Computed values

Formula & Symmetry & Case & Method & Remark & Computed band gap E$_{g}$ [eV] & expt. \\
\hline
MnHgSSe & Cm, #8 & (001)-plane biaxial strain: +4.5%, cell clamped out of plane & GGA-PBEsol & doubtful: the gap is so narrow that the bands may be crossed or inverted & 0.02 & - \\
Ti7C3N4 & I4mm & +3% biaxial strain in the (001) plane & WC & - & 0.00 & - \\
ordered Sn$_{1.5}$Ge$_{1.5}$N$_{4}$ & Pm, #6 & -3% biaxial strain parallel to (001) & PBE0@PBE & - & 2.76 & - \\
ordered Zr$_{0.25}$Ti$_{0.75}$Si & P2$_{1}$/m, #11 & uniaxially strained by +2.25% along [010] & r2SCAN meta-GGA & - & 0.00 & - \\
SnZrBa$_{2}$O$_{6}$ & Fm$\bar{3}$m, #225 & - & r2SCAN meta-GGA & - & 5.06 & BaZr0.5Sn0.5O3 (alloy, Pm-3m): band gap = 4.2 eV (UV-vis diffuse reflectance at room temperature) \\
thallium gallium diselenide (TlGaSe$_{2}$) & - & 2D sheet & GGA-PBEsol & - & 0.82 & - \\
WSSe & P$\bar{3}$m1, #164 & -1.5% biaxial strain parallel to (0001) & PBE+D3(BJ) & - & 0.75 & WSSe (P3m1): optical gap = 1.84 eV (film, 1 layer, photoluminescence band centre) \\
ZnO & P42/mnm & - & GW (G₀W₀@PBE) & - & 1.75 & ZnO (phase not stated): band gap = 3.37 eV (bulk literature value) \\
TiAl$_{2}$PbO$_{6}$ & P$\bar{3}$m1, #164 & - & DFT-LDA & - & 0.00 & - \\
VZrSiGe & Pmm2, #25 & -1.2% biaxial strain parallel to (001) & GGA-PBEsol & - & 0.00 & - \\
MoSnS$_{2}$Se$_{2}$ & P3m1, #156 & +1.6% biaxial strain parallel to (0001) & rVV10 & - & 0.00 & - \\
TaNbO5 & Cm & -0.75% biaxial strain in the (001) plane & GLLB-SC & - & 5.30 & - \\
BNbO$_{4}$ & I4$_{1}$/amd, #141 & +1.5% [110]/[001] shear strain & GGA-PBEsol & - & 2.54 & - \\
MnBr2 & - & sheet, on the lattice of MnCl2 & GGA-PBE & - & 1.26 & - \\
ordered CdS$_{0.5}$Se$_{0.5}$ & P$\bar{4}$m2, #115 & - & GW (G₀W₀@PBE) & - & 1.57 & - \\
CdPbSSe & R3m, #160 & - & vdW-DF-C09 & - & 0.62 & - \\
Cu2InAlO4 & P-3m1 & - & GW (G₀W₀@PBE) & - & 1.65 & - \\
TaVGe$_{4}$ & Pmc2$_{1}$, #26 & uniaxially strained by +2% along [001] & DFT-LDA & - & 0.00 & - \\
CuAuO$_{4}$F$_{2}$ & - & 2D sheet & HSE06 hybrid DFT & - & 2.14 & - \\
Ga$_{2}$InP$_{3}$ & Imm2, #44 & - & mBJ & - & 2.25 & - \\
zinc germanium nitride (ZnGeN$_{2}$) & R3m, #160 & external pressure of 10 GPa & vdW-DF-cx & - & 0.00 & ZnGeN2 (Pna21) at ambient pressure: band gap = 3.3 eV (approximate value) \\
Zr2CSn MAX phase & P63/mmc & -0.75% biaxial strain in the (0001) plane & r2SCAN meta-GGA & - & 0.00 & - \\
cesium selenide (Cs$_{2}$Se) & P6$_{3}$/mmc, #194 & external pressure of 1 GPa & GW (G₀W₀@PBEsol) & - & 3.39 & - \\
Sc$_{3}$Li$_{2}$NaN$_{3}$Cl$_{3}$ & Cm, #8 & - & HSE06 hybrid DFT & - & 4.78 & - \\